Computed values

DFT (r2SCAN) run on HgZn3Se2Te2 [Pmm2], +1% biaxial strain in the (001) plane finished: longest distance from Hg to its first shell of neighbours = 2.800 Å, strain normal to the (001) plane = -1.215 %
DFT-PBEsol run on AgAl7 [P-6m2] finished: calculated band gap = 0.00 eV
PET-OMat-S (machine-learned potential) run on ordered Ge0.625Si0.375 [No. 156], under uniaxial strain of -3.6% in the [0001] direction, other dimensions fixed finished: lowest optical phonon at the zone centre (negative if imaginary) = 51.84 cm⁻¹
DFT-PBEsol run on Au6CSi2 [No. 189] finished: lattice constant a = 7.797 Å, lattice constant c = 2.778 Å, density = 14.19 g/cm³, mean distance to the nearest neighbour = 2.462 Å, shortest distance from C to its first shell of neighbours = 2.209 Å, longest distance from C to its first shell of neighbours = 2.209 Å
MACE-MPA-0+D3(BJ) (machine-learned potential) run on anatase HfO2 [No. 141], +1% biaxial strain parallel to (001), zero out-of-plane strain (remark: without LO-TO splitting) finished: highest zone-center phonon = 553 cm⁻¹; vs experiment: unstrained HfO2 (P21/c): highest zone-centre phonon 773 cm⁻¹ (Raman scattering)
DFT-PBE run on Cd2Pb8S5Te5 [No. 8], uniaxial strain ε = +1% along [100] finished: energy relative to the unstrained cell = 0.420 meV/atom, uniaxial stress, positive in tension = 0.471 GPa
r2SCAN+rVV10 run on Os2N3F3 [C2] finished: density of states within about 0.2 eV of the Fermi level = 0.269 states/eV per atom
DFT-PBEsol run on LuO7ScSi2 [No. 5], -1.6% isotropic strain within the (010) plane finished: calculated smallest direct gap = 4.823 eV